DFT results

When monoclinic Mg2Sc2AlGaO8 (Pm) (uniaxial [100] strain of +1.6%, laterally clamped) is calculated with DFT (LDA), the mean distance to the nearest neighbour is 1.935 Å, the shortest distance from Ga to its first shell of neighbours is 1.896 Å and the longest distance from Ga to its first shell of neighbours is 1.941 Å.
We ran PET-MAD-S 1.6+D3(BJ) (machine-learned potential) on trigonal In2GaP2Sb (P3m1) and found that its lowest optical phonon at the zone centre (negative if imaginary) is 27.75 cm⁻¹.
When W2SeTe3 (P3m1) (-2.4% biaxial strain in the (0001) plane) is calculated with DFT (LDA), the calculated smallest direct gap is 1.091 eV.
When cubic K2NbBiO6 (Fm-3m) is calculated with DFT (PBEsol), the energy of formation is -1.9 eV per atom.
Experimentally, unstrained PbHfO3 (perovskite, Pbam) has a band gap of 3.4 eV (optical measurement). When orthorhombic lead hafnate (Pbam) (uniaxially strained by -1% along [010]) is calculated with HSE06@PBE, the calculated smallest direct gap is 3.788 eV.
When orthorhombic Pb2Zr2Se3Te3 (Amm2) is calculated with vdW-DF-cx (remark: doubtful: the k-mesh, or the interpolation on it, may be too coarse), the density of states within about 0.2 eV of the Fermi level is 0.241 states/eV per atom.
We ran DFT (PBEsol) on monoclinic LaTi2RuO6 (Cm) and found that its mean distance from the Ru site to its 2 nearest neighbours is 2.254 Å.
When orthorhombic barium indium niobate (Amm2) is calculated with revPBE, the calculated smallest direct gap is 2.866 eV.
We ran DFT (PBEsol) on B2 LuIr (Pm-3m) (+1% biaxial strain in the (001) plane, other dimensions held) (remark: doubtful) and found that its density of states within about 0.2 eV of the Fermi level is 0.224 states/eV per atom and its mean Fermi velocity is 2.432 10⁵ m/s.
We ran CHGNet 0.3.0 (machine-learned potential) on hexagonal Nb3AlC2 (P63/mmc) (biaxially strained by -2% in the (0001) plane) and found that its energy relative to the unstrained cell is 5.922 meV/atom and its mean in-plane stress, positive in tension is -3.810 GPa.
When monoclinic ZrTi5N6 (C2/m) (uniaxially strained by +0.5% along [100]) is calculated with GFN1-xTB (tight binding), the volume is 9 Å³ per atom.
When MnCo2Ge (Fm-3m) is measured, the formation enthalpy is -127 kJ/mol (give or take 0.031, at 298 K, by direct synthesis calorimetry). When Heusler MnCo2Ge is calculated with MACE-MPA-0 (machine-learned potential), the energy of formation is -0.3 eV per atom.
We ran PET-OMAD-S+D3(BJ) (machine-learned potential) on monoclinic W4S5Se3 (Pm) (18% unlike-species pairs, Pm ordering) and found that its energy of formation is -0.9 eV per atom.
We ran DFT (r2SCAN) on MoN (P63/mmc) and found that its density of states within about 0.2 eV of the Fermi level is 0.347 states/eV per atom.
We ran DFT (PBEsol) on cubic Mo6PtAl (Pm-3) (uniaxial [111] strain of +2.25%, laterally clamped) and found that its mean distance to the nearest neighbour is 2.527 Å, its shortest distance from Al to its first shell of neighbours is 2.761 Å and its longest distance from Al to its first shell of neighbours is 2.785 Å.
In experiments on Pd (Fm-3m), the shear modulus is 48 GPa (fcc, 293 K), the Young's modulus is 121 GPa (isotropic mean value), the C11 is 226.2 GPa (280 K) and the C12 is 176 GPa (fcc, 298 K). When Pd (Fm-3m) is calculated with DFT (r2SCAN), the density of states within about 0.2 eV of the Fermi level is 2.054 states/eV per atom, the mean Fermi velocity is 2.901 10⁵ m/s, the shear modulus (Hill average) is 42.53 GPa, the Young's modulus (Hill average) is 118.5 GPa, the elastic constant C11 is 215.2 GPa and the elastic constant C12 is 169.9 GPa.
When trigonal In2Al3BN6 (P3m1) is calculated with MACE-MPA-0 (machine-learned potential), the elastic constant C11 is -151.8 GPa, the elastic constant C12 is 497.1 GPa, the elastic constant C13 is 90.20 GPa, the elastic constant C33 is 359.0 GPa and the elastic constant C44 is 44.27 GPa.
When monoclinic Ga3Al4PAs6 (Cm) (+2% biaxial strain parallel to (100), zero out-of-plane strain) is calculated with AM05, the calculated smallest direct gap is 0.888 eV.
We ran Stillinger-Weber (force field) on a sheet of WMoS4 (-2% biaxial strain in its plane) and found that its lowest optical phonon at the zone centre (negative if imaginary) is 143.0 cm⁻¹.
When Sr3Sn2O7 (Cmcm) is measured, the volume is 14.12 Å³/atom (diffraction). When Sr3Sn2O7 (I4/mmm) is calculated with rigid-ion Morse (force field), the volume is 14 Å³ per atom.
We ran MACE-MPA-0 (machine-learned potential) on westerveldite (iron arsenide) (biaxially strained by +1.2% in the (010) plane) and found that its energy relative to the unstrained cell is 1.827 meV/atom and its mean in-plane stress, positive in tension is 1.836 GPa.
We ran MACE-MPA-0 (machine-learned potential) on tetragonal La2ScGaO6 (P4/mmm) and found that its energy of formation is -3.1 eV per atom.
We ran DFT (r2SCAN) on orthorhombic Pb3SnTi2O9 (Cmmm) (under 1.5 GPa) and found that its lattice constant a is 5.626 Å, its lattice constant b is 16.86 Å, its lattice constant c is 3.986 Å, its density is 8.605 g/cm³, its mean distance to the nearest neighbour is 2.097 Å and its shortest distance from Sn to its first shell of neighbours is 1.993 Å.
We ran PET-OMat-S (machine-learned potential) on orthorhombic WCo3Si8 (Cmmm) and found that its lowest optical phonon at the zone centre (negative if imaginary) is -158.4 cm⁻¹.
We ran DFT (r2SCAN) on rhombohedral Li2ZrWO6 (R3) and found that its energy of formation is -2.8 eV per atom.
We ran DFT (PBE) on monoclinic PtNiAl2 (P21) (biaxially strained by +1.6% in the (010) plane) and found that its energy relative to the unstrained cell is 6.287 meV/atom and its mean in-plane stress, positive in tension is 4.475 GPa.
We ran DFT (PBEsol) on Ga3AlAs4 (Cm) (-0.5% biaxial strain in the (001) plane) and found that its lowest optical phonon at the zone centre (negative if imaginary) is 58.50 cm⁻¹.
We ran DFT (PBEsol) on Ru5Ni (P-6m2) and found that its volume is 13 Å³ per atom.
When rhombohedral RuAl2B6 (R-3m) (58% unlike-species pairs, R-3m ordering) is calculated with DFT (r2SCAN), the volume is 8 Å³ per atom.
When HgZnS2 (P3m1) (+0.5% biaxial strain in the (10-10) plane) is calculated with HSE06@PBE, the calculated smallest direct gap is 1.410 eV.
When orthorhombic Ru2PtPd2Ni3 (Pmm2) is calculated with PET-OMat-S (machine-learned potential), the energy of formation is 0.2 eV per atom.
When rhombohedral MgHgS2 (R3m) is calculated with PET-OMAD-S (machine-learned potential), the energy of formation is -0.8 eV per atom.